First-principles data

We ran r2SCAN+D3(BJ) on ZrSeTe (P63mc) and found that its DOS near E_F (about ±0.2 eV) is 0.141 states/eV per atom.
We ran HISS on ordered Al1.5Ga0.5O3 (Pc) ([010] axis strained uniaxially by +2%) and found that its theoretical lowest direct bandgap is 7.495 eV. In the lab, Al1.5Ga0.5O3 (alloy, R-3c) shows a band gap of 7.88 eV (film, XPS energy-loss onset).
We ran DFT-LDA on TaGeAs (I4mm) and found that its DOS near E_F (about ±0.2 eV) is 0.411 states/eV per atom, its avg. Fermi velocity v_F is 7.087 10⁵ m/s, its Voigt–Reuss–Hill shear modulus is 112.0 GPa, its Hill Young's modulus E_H is 274.1 GPa, its c11 is 279.2 GPa and its c12 is 132.2 GPa.
When Ag2CdVS2Te2 (Fmm2) is calculated with r²SCAN (remark: without LO-TO splitting), the ω_max(Γ) is 407 cm-1.
We ran PBEsol+D3(BJ) on Cs2Al2P2S (C2/m) and found that its volume is 25.9 Å³/atom.
We ran r²SCAN on KNa2P (R3m) and found that its CBM effective mass is 0.14 m0.
When CdHg3TeSe3 (Cm) is calculated with HISS, the theoretical E_g is 0.57 eV.
When MgScCu (I4mm) is calculated with r²SCAN (remark: without LO-TO splitting), the ω_max(Γ) is 258 cm-1.
We ran WC+SOC on CsCaAs (P4/nmm) and found that its theoretical E_g is 1.38 eV.
When Mg2CdZnTe4 (P-4m2) (at 3 GPa) is calculated with r²SCAN (remark: doubtful: two programs disagree under PBEsol), the optical birefringence (extraordinary minus ordinary) is -0.016.
When Hg2ZnSe3 (P3m1) (at 2 GPa) is calculated with HSEsol, the volume is 25.4 Å³/atom.
We ran PET-OMAD-S (machine-learned potential) on YRuIr (Imma) (under biaxial strain of -1.5% in the (001) plane) and found that its E(ε) − E(0) is 5.816 meV per atom and its mean in-plane stress (negative in compression) is -3.639 GPa.